Calculated properties

crystal & space group & system & method & remark & result & lab value \\
\hline
tetragonal Bi$_2$VSbO$_8$ & I-4 & at 20 GPa & hybrid DFT (HSE06) & - & computed E$_{gap}$ 3.2 eV & - \\
monoclinic Hf$_3$TiO$_8$ & C2/m & -2.4% biaxial strain in the (001) plane & AK13 & - & one-third of the trace of the high-frequency dielectric tensor 4.779; polarization-averaged long-wavelength refractive index 2.186 & - \\
rhombohedral BaTiO$_3$ & R-3 & on the lattice of BaZrO3 & r2SCAN+D3(BJ)-ATM & - & ε$_s$ 30 & unstrained BaTiO3 (P4mm): static permittivity = 1200 (298 K) \\
4H-ZnS & P6$_3$mc & +4.5% shear strain between [1-100] and [11-20] & DFT-PBEsol & without LO-TO splitting & maximum zone-center phonon frequency (no LO-TO splitting) 338 cm-1 & unstrained ZnS (F-43m): highest zone-centre phonon = 277 cm⁻¹ (Raman scattering at room temperature) \\
trigonal B$_3$GaAs$_4$ & P3m1 & - & hybrid DFT (HSE06) & - & computed lowest direct bandgap 0.894 eV & - \\
monoclinic HfMnAu$_4$ & C2/m & - & OFR2 & doubtful: it includes the strain energy of another functional's geometry & formation enthalpy -0.4 eV/atom & - \\
orthorhombic Au$_3$Cu$_5$ & Cmmm & - & vdW-DF-cx & - & N(E) within ~0.4 eV of E$_F$ 0.287 states/eV per atom & - \\
rhombohedral MnCaSe$_2$ & R-3m & - & hybrid DFT (HSE06) & not the ground state & highest spin moment of any atom 4.669 μB & - \\
tetragonal Zr$_2$SiAsTe$_2$ & P-4m2 & +0.75% biaxial strain in the (001) plane & HSE06+D3(BJ) & - & N(E) within ~0.2 eV of E$_F$ 0.207 states/eV per atom; E$_{strained}$ − E$_{unstrained}$ 1.349 meV atom⁻¹; avg. in-plane stress (+ = tension) 1.018 GPa & - \\
Cr4N & Cmmm & at 2.5 GPa & mBEEF & - & V/N 10 Å³ per atom & - \\
monoclinic Ca$_2$S$_3$O$_3$ & C2 & - & DFT (LDA) & - & electron band mass 0.61 m_e & - \\
tetragonal Ti$_3$Al & I4/mmm & - & DFT (LDA) & - & N(E) within ~0.2 eV of E$_F$ 1.026 states/eV per atom; mean Fermi speed 2.381 10⁵ m/s; energy relative to the P63/mmc phase 26.53 meV atom⁻¹ & - \\
hexagonal SrO & P6$_3$mc & - & hybrid DFT (HSE06) & - & computed lowest direct bandgap 4.485 eV & SrO (NaCl type, Fm-3m): smallest direct gap = 5.79 eV (single crystal, 2 K, direct gap at X point) \\
MnFe2Co3 & P4/mmm & - & PET-OMat-S (machine-learned potential) & without LO-TO splitting & maximum zone-center phonon frequency (no LO-TO splitting) 283 cm-1 & - \\
cubic Na$_2$Rh & Fm-3m & at 4 GPa & DFT (r2SCAN) & doubtful; without LO-TO splitting & maximum zone-center phonon frequency (no LO-TO splitting) 202 cm-1 & - \\
orthorhombic Ca$_2$CdAsSb & Cmc2$_1$ & - & DFT-PBEsol & without LO-TO splitting & maximum zone-center phonon frequency (no LO-TO splitting) 221 cm-1 & - \\
tetragonal CaSeO$_4$ & I-4 & - & hybrid DFT (HSE06) & - & computed E$_{gap}$ 6.2 eV & - \\
trigonal Mg$_2$SiO$_4$ & P-3m1 & +1% biaxial strain in the (0001) plane & r2SCAN+D3(BJ)-ATM & - & V/N 10 Å³ per atom & unstrained Mg2SiO4 (Pnma): volume = 10.37 Å³/atom (295 K, diffraction) \\
monoclinic CoPtAl$_5$ & Cm & - & DFT (r2SCAN) & - & mean distance d$_{avg}$ of the 12 nearest atoms from the Pt site 2.760 angstrom & - \\
tetragonal Ba$_4$Zn$_3$AgGe$_4$ & I-42m & - & DFT (LDA) & - & computed E$_{gap}$ 0.0 eV & - \\
tetragonal YHfNb$_2$Ge$_2$ & P4mm & - & DFT-PBEsol & - & resistivity ρ at 300 K 35 μΩ·cm & - \\
BaAlGaSe4 & Ama2 & - & DFT (r2SCAN) & - & formation enthalpy -1.4 eV/atom & - \\
LaScTa2O8 & C2 & on the lattice of LaLuTa2O8 & hybrid DFT (HSE06) & - & average nearest-neighbor distance 1.974 angstrom; mean distance d$_{avg}$ of the 8 nearest atoms from the Sc site 2.373 angstrom & - \\
cubic TaCoSi & F-43m & - & hybrid DFT (HSE06) & doubtful & directionally averaged hole effective mass (harmonic mean) 0.660 m_e & - \\
Zr2Rh2AsP & P-4m2 & - & SevenNet-0 (machine-learned potential) & - & formation enthalpy -0.9 eV/atom & - \\
NbC & Cmcm & - & DFT (r2SCAN) & - & V/N 12 Å³ per atom & NbC (Fm-3m): volume = 11.16 Å³/atom (diffraction) \\
triclinic HgHBr & P1 & - & DFT-PBEsol & - & one-third of the trace of the high-frequency dielectric tensor 3.932; polarization-averaged long-wavelength refractive index 1.983 & - \\
tetragonal Cs$_2$TeO$_4$ & I4/mmm & - & MACE-MPA-0 (machine-learned potential) & - & formation enthalpy -1.4 eV/atom & - \\
tetragonal Pd$_3$Al & P4/mbm & - & SevenNet-l3i5 (machine-learned potential) & - & bulk elastic modulus 160 GPa & - \\
ZnTe & F-43m & - & DFT-PBEsol & without LO-TO splitting & maximum zone-center phonon frequency (no LO-TO splitting) 181 cm-1 & highest zone-centre phonon = 176.8 cm⁻¹ (inelastic neutron scattering at room temperature) \\
InSe & C2/m & +1.5% biaxial strain in the (100) plane, other dimensions held & r2SCAN+rVV10 & doubtful: it relaxed to a cell whose proportions differ from the given one's by over 8% & E$_{strained}$ − E$_{unstrained}$ 2.920 meV atom⁻¹; avg. in-plane stress (+ = tension) 1.120 GPa & - \\
Mg3Cu3S4Te2 & P3m1 & at 2 GPa & SCAN & - & N(E) within ~0.4 eV of E$_F$ 0.545 states/eV per atom & - \\